Computed values

Within PET-OMat-S (machine-learned potential), neutral v_{Zn} in ordered Cd₀.₅Zn₀.₅Te (space group R3m, No. 160) (relative to the pure elements, supercell of 28 atoms) is found to have a formation enthalpy of 2.2 eV.

the (100) Cd₃Be₂S₄Te surface (space group I4̄m2, No. 119) (5.8 Å thick layer) was studied in r²SCAN+D3(BJ), where its ionization energy equals 4.2 eV.

Cd_{Al} in AlCu₆Ir (space group R3̄m, No. 166) (1 in every 4 substituted) was studied in SevenNet-0 (machine-learned potential), where its substitution energy equals 0.9 eV.

Neutral v_{Al} (site 1 of 3) in D023 Al₃Zr (40-atom simulation cell) was studied in DFT (LDA), where its D(E) averaged from about 0.4 eV below to about 0.4 eV above EF equals 0.328 states/eV per atom.

Neutral v_{N} (next to 3 In and 3 Sc) in InSc₂N₃ (space group P3̄m1, No. 164) (relative to the pure elements, supercell of 24 atoms) was studied in PW91 (remark: doubtful: it includes the strain energy of another functional's geometry), where its formation enthalpy equals 2.2 eV.

In experiments on Fe2Ti (P63/mmc), the ordered moment is 1.4 μB (for Fe, the largest, on the 6h site, at 4 K). C14 Laves phase Fe₂Ti was studied in rSCAN (remark: doubtful), where its D(E) averaged from about 0.4 eV below to about 0.4 eV above EF equals 0.646 states/eV per atom, its spin polarization around the Fermi energy equals -11.51 % and its largest single-site spin moment (m_max) equals 2.430 Bohr magnetons.

Within DFT-PBEsol, In₄CdMgO₈ (space group F4̄3m, No. 216) is found to have a calculated band gap Eg of 1.2 eV.

Within revPBE, CrTaC2 (space group P-6) is found to have a D(E) averaged from about 0.4 eV below to about 0.4 eV above EF of 0.460 states/eV per atom.